Simulation summary

According to r2SCAN+rVV10, MoSe₂ (P-6m2) (2 GPa) has a volume of 20.4 Å^3/atom.

According to PET-MAD-S 1.6 (machine-learned potential), InHgGaF6 (P312) has an incompressibility of 35 GPa.

According to DFT (PBEsol), CsGa₆ (Pm-3m) has a formation enthalpy of 0.01 eV/atom.

At the SevenNet-0 (machine-learned potential) level, LuAg₅ (C2/m) shows a volume of 19.3 Å^3/atom.

At the HSE12 level, ScAgSe₂ (P-3m1) (under biaxial strain of +1.5% in the (10-10) plane) shows a calculated lowest direct band-gap energy E_dir of 2.636 eV.

At the PET-OMat-S (machine-learned potential) level, AgCuHgGeTe4 (Ama2) shows a volume of 31.6 Å^3/atom.

At the PET-OMat-S (machine-learned potential) level, Hf3Te2Se (R32) shows an incompressibility of 117 GPa.

At the DFT (r2SCAN) level, Y₂PtZn (P4/mmm) shows an elastic-constant Debye temperature T_D of 258.0 K.

According to DFT (PBEsol), Ag₃TaSSe₃ (R3m) (under biaxial strain of +2% in the (11-20) plane) has a volume of 28.5 Å^3/atom.

At the BEEF-vdW level, Ta₅Al (C2/m) (6 GPa) shows a volume of 17.5 Å^3/atom.

According to DFT (r2SCAN), Ta₇Ni (Pm-3) has an electronic density of states near the Fermi level (within about 0.2 eV) of 1.164 states/eV per atom, a G_H of 80.90 GPa, a Young's modulus (Voigt–Reuss–Hill average) of 214.5 GPa, an elastic stiffness constant C11 of 334.8 GPa, an elastic stiffness constant C12 of 139.8 GPa and an elastic stiffness constant C44 of 71.40 GPa.

At the HSEsol level, Mg₂AlBiO₆ (R3) (+1.6% biaxial strain parallel to (0001), zero out-of-plane strain) shows a calculated lowest direct band-gap energy E_dir of 3.082 eV.

At the DFT (LDA) level, MnIrCoAl (P4/nmm) (ε_[001] = +2.4%, uniaxial) shows a magnetic moment per atom of 1.04 μB per atom.

At the hybrid DFT (HSE06) level, TiTa₅Ge₃ (R3) shows a volume of 17.9 Å^3/atom.

According to PBEsol+DMFT, Sr2RuFeO6 (C2/m) (-0.5% uniaxial strain along [100]) has a long-time d-shell moment in the paramagnet (maximum over sites) of 4.596 μB and a maximum instantaneous local moment of a d shell of 4.635 μB.

According to DFT (r2SCAN), TaNb₂Ru₈Co (Cm) (under biaxial strain of -1% in the (001) plane) has an electronic density of states near the Fermi level (within about 0.4 eV) of 1.067 states/eV per atom, a strain energy of 5.463 meV per atom and a ⟨σ_∥⟩ (tension positive) of -6.094 GPa.

At the SevenNet-0 (machine-learned potential) level, TiIr (P4/mmm) (ε_[110] = +1.6%, uniaxial) shows a strain energy of 1.303 meV per atom and a uniaxial stress (tension positive) of 1.709 GPa.

According to hybrid DFT (HSE06), trirutile Ta₂VO₆ (under biaxial strain of +3% in the (001) plane) (remark: not the ground state) has a photon energy at which the absorption coefficient reaches 10 μm⁻¹ of 1.874 eV, a reflectivity at 589 nm of 23.75 %, an optical constant n at 589 nm of 2.718, an extinction coefficient k at 589 nm of 0.659, an optical constant n at 193 nm of 2.373 and an extinction coefficient k at 193 nm of 1.199.

At the PET-OMat-S (machine-learned potential) level, NaTlZn₂P₂ (P-3m1) shows a volume of 22.7 Å^3/atom.

At the hybrid DFT (HSE06) level, TiGeO₄ (I-4) shows a calculated band gap of 6.18 eV.

At the DFT (PBEsol) level, YFeB (P4/nmm) shows a length of lattice vector a of 3.525 Å, a unit-cell parameter c of 7.512 Å, a density ρ of 5.535 g cm⁻³, a mean distance to the closest neighbouring atom of 2.278 Å, a shortest Y–neighbor distance in the first coordination shell of 2.806 Å and a maximum first-shell bond length around yttrium of 2.870 Å.

According to DFT (r2SCAN), Ca₂CdPSb (Cmc2₁) (ε_[100] = -1%, uniaxial) has a volume of 27.0 Å^3/atom.

At the hybrid DFT (HSE06) level, Hf2Co (I4/mcm) (on the lattice of Ta2Co) shows a calculated band gap of 0.00 eV. Measurements on unstrained Hf2Co (E9_3, Fd-3m) find a band gap of 0 eV (a metal, no gap).

At the DFT (PBEsol) level, CoSc₂O (R-3m) shows an electronic density of states near the Fermi level (within about 0.2 eV) of 0.680 states/eV per atom and an average v_F of 3.121 10⁵ m/s.

According to DFT (r2SCAN), B2 CuTi (Pm-3m) has a volume of 14.4 Å^3/atom. Measurements on CuTi (P4/mmm) find a volume of 14.08 Å³/atom (diffraction).

According to DFT (r2SCAN), CaCl2 (Pnma) has a G_H of 8.08 GPa, a Young's modulus (Voigt–Reuss–Hill average) of 20.23 GPa, a VRH Poisson's ratio of 0.253, a v_L (polycrystal) of 3.410 km/s, a transverse acoustic velocity v_T in polycrystalline form of 1.962 km/s and an elastic-constant Debye temperature T_D of 210.5 K.

At the DFT (PBEsol) level, CdMnS₂ (Cm) (under biaxial strain of -1% in the (100) plane) shows a magnetic moment per atom of 0.00 μB per atom.

According to TASK, GaS (R-3m) (ε_[11-20] = +1.2%, uniaxial) (remark: doubtful) has a conduction-band effective mass of 0.53 m₀.

According to DFT (PBEsol), cubic Laves phase ScNi₂ (ε_[001] = +1%, uniaxial) has a volume of 13.2 Å^3/atom. In the lab, unstrained ScNi2 (Fd-3m) shows a volume of 13.84 Å³/atom (diffraction).

At the PBEsol+D3(BJ) level, perovskite RbCaH₃ (+2.4% biaxial strain parallel to (001), zero out-of-plane strain) (remark: doubtful) shows a harmonic average of the effective mass of holes over crystal directions of 1.277 m₀.

At the DFT (r2SCAN) level, Au₂CuIn (I4/mmm) shows a formation enthalpy of -0.10 eV/atom.

At the hybrid DFT (HSE06) level, AgCu2AlTe4 (I-42m) shows a calculated band gap of 0.00 eV.